First-principles data

When the point defect Se_As in ordered ScP0.5As0.5 (No. 123) (1 out of 8) is calculated with PBEsol, the electronic DOS in a window of about ±0.4 eV centered on the Fermi energy is 0.164 states/eV per atom. When the (100) facet of magnesium selenate (MgSeO4) (No. 82) (slab thickness = 13.5 Å) is calculated with PBEsol, the E_vac − E_CBM is 5.0 eV. When the (001) surface of Bi2SO6 (C2/c) (15.6 Å film) is calculated with HISS, the calculated bandgap energy is 5.1 eV. We ran PBEsol on the neutral point defect V_Pd (3-fold site) in Pd5S2 (No. 2) (S-rich limit, 28-atom supercell) and found that its energy of formation is 0.2 eV. When ordered CuAl0.5Ga0.5Se0.5Te1.5 (No. 8) is calculated with N12 (remark: doubtful: it includes the strain energy of another functional's geometry), the Cu2Ga2SeTe3–Cu2Al2SeTe3 mixing energy (Cm endmembers as reference) is -2.132 meV atom⁻¹. We ran WC on the point defect As_N (site 3 of 5) in Hf3Zr3CN5 (No. 25) (1 out of 10) and found that its electronic DOS in a window of about ±0.4 eV centered on the Fermi energy is 0.293 states/eV per atom. We ran r2SCAN on Sb substituting for Si (site 2 of 2) in BaSrMg2Si2 (P4mm) (1 in 16) (remark: doubtful) and found that its electronic DOS in a window of about ±0.4 eV centered on the Fermi energy is 0.207 states/eV per atom. When the neutral point defect V_Zn in Fr2ZnTe2 (No. 15) (30-atom supercell, referenced to the pure elements) is calculated with PBEsol, the energy of formation is 2.7 eV. When the (110) facet of FePt4 (No. 87) (slab thickness = 4.3 Å) is calculated with HISS (remark: doubtful: the cells may be in different spin or electronic states, so their differences needn't come from the stated change), the electronic DOS in a window of about ±0.2 eV centered on the Fermi energy is 0.297 states/eV per atom, the near-E_F spin polarization is 2.56 % and the largest on-site spin moment is 3.596 μ_B. When HfSe3 (P21/m) is calculated with r2SCAN+rVV10, the lattice constant a is 5.403 Å, the b is 3.725 Å and the lattice parameter c is 9.463 Å. When HfSe3 (P21/m) is measured, a = 5.379 Å (295 K, powder X-ray diffraction, on the paper's own axes). We ran PBEsol on the (101) facet of Pd4Te (No. 114) (slab thickness = 7.9 Å) and found that its work function is 4.5 eV. We ran r2SCAN on the point defect Au_Pd in PtPd2In (No. 123) (12.5% Au doping) and found that its electronic DOS in a window of about ±0.4 eV centered on the Fermi energy is 0.638 states/eV per atom. We ran r2SCAN on Nb2MoAlC2 (P3m1) and found that its electronic DOS in a window of about ±0.4 eV centered on the Fermi energy is 0.459 states/eV per atom. We ran SCAN+rVV10 on Hf5CdSi4 (No. 74) (widely separated impurity pair) and found that its electronic DOS in a window of about ±0.4 eV centered on the Fermi energy is 0.496 states/eV per atom. We ran PBEsol on SrScAgTe3 (No. 63) (remark: doubtful: the gap is so narrow that the bands may be inverted) and found that its electron band mass is 0.62 m₀. When Sb substituting for Fe in L12 FePd3 (Pm-3m) (25% Sb) is calculated with LDA, the electronic DOS in a window of about ±0.4 eV centered on the Fermi energy is 0.958 states/eV per atom, the near-E_F spin polarization is -45.77 %, the net spin magnetization integrated over the cell is 12.46 μ_B and the largest on-site spin moment is 3.198 μ_B. We ran optB88-vdW on Pb substituting for Sn (6-fold site) in Ir2PdSn4 (R-3m) (1 in 16) (remark: doubtful: it includes the strain energy of another functional's geometry) and found that its substitution energy is 0.4 eV. When TiMoS2SeTe (No. 6) is calculated with r2SCAN+D3(BJ), the average distance from Ti to its 6 nearest neighbors is 2.520 Å. When the point defect S_Se in a sheet of cobalt(II) selenide (CoSe) (1 out of 18) is calculated with r2SCAN+SOC (remark: doubtful: it includes the strain energy of another functional's geometry), the substitution energy is -0.5 eV. When the neutral point defect V_W (next to 4 Ta and 4 W) in ordered Ta0.5Nb0.5W1.75Mo0.25 (No. 156) (supercell of 36 atoms) is calculated with PBEsol, the electronic DOS in a window of about ±0.4 eV centered on the Fermi energy is 0.582 states/eV per atom. We ran HSE06 on a (110) thin film of SrSc4Zn5 (with a thickness of about 7 Å, orientation given in the ordered crystal's own axes) and found that its calculated bandgap energy is 0.0 eV. We ran HSE06+D3 on an isolated sheet of silicon ditelluride (SiTe2) (No. 14) (2-layer slab) and found that its E_vac − E_CBM is 3.7 eV. We ran PBEsol on Sr2Cu3S2O3 (No. 44) and found that its ΔH_f is -1.2 eV atom⁻¹. We ran HSE06 on the point defect Sb_Sn (next to 2 Ge and 2 Sn) in ordered Sn0.4Ge0.6 (No. 5) (1 out of 12) and found that its substitution energy is 0.6 eV. We ran r2SCAN on the point defect Mo_Hf (site 2 of 2) in Hf2Zr2WC5 (No. 160) (1 out of 6) and found that its lattice constant a is 3.238 Å, its lattice parameter c is 39.77 Å, its mean distance between the dopant and its 6 nearest neighbours is 2.255 Å and its lattice volume change on a per-atom basis is -1.341 %. When TaMoS4 (Pmma) is calculated with LDA, the average volume per atom is 18 Å³/atom. We ran HSE06 on the (100) facet of NiSn2 (No. 62) (slab thickness = 10.1 Å) and found that its electronic DOS in a window of about ±0.2 eV centered on the Fermi energy is 0.488 states/eV per atom. When In2AsBi (No. 115) is calculated with r2SCAN, the lattice constant a is 4.535 Å and the lattice parameter c is 6.471 Å. We ran LDA on Nb3WS8 (No. 8) and found that its electronic DOS in a window of about ±0.4 eV centered on the Fermi energy is 0.567 states/eV per atom. When Sr2Mg2GaSn (No. 26) is calculated with r2SCAN, the theoretical density is 4.012 g/cm3, the mean NN distance is 3.071 Å, the lattice constant a is 4.800 Å, the b is 8.769 Å, the lattice parameter c is 8.109 Å and the average distance from Sn to its 9 nearest neighbors is 3.251 Å. We ran r2SCAN+SOC on the (100) facet of La2Rh2In3 (No. 12) (slab thickness = 9.4 Å) (remark: doubtful: it includes the strain energy of another functional's geometry) and found that its surface formation energy is 0.9 J/m2. We ran B3PW91 on Al3N2P (No. 36) and found that its average volume per atom is 13 Å³/atom.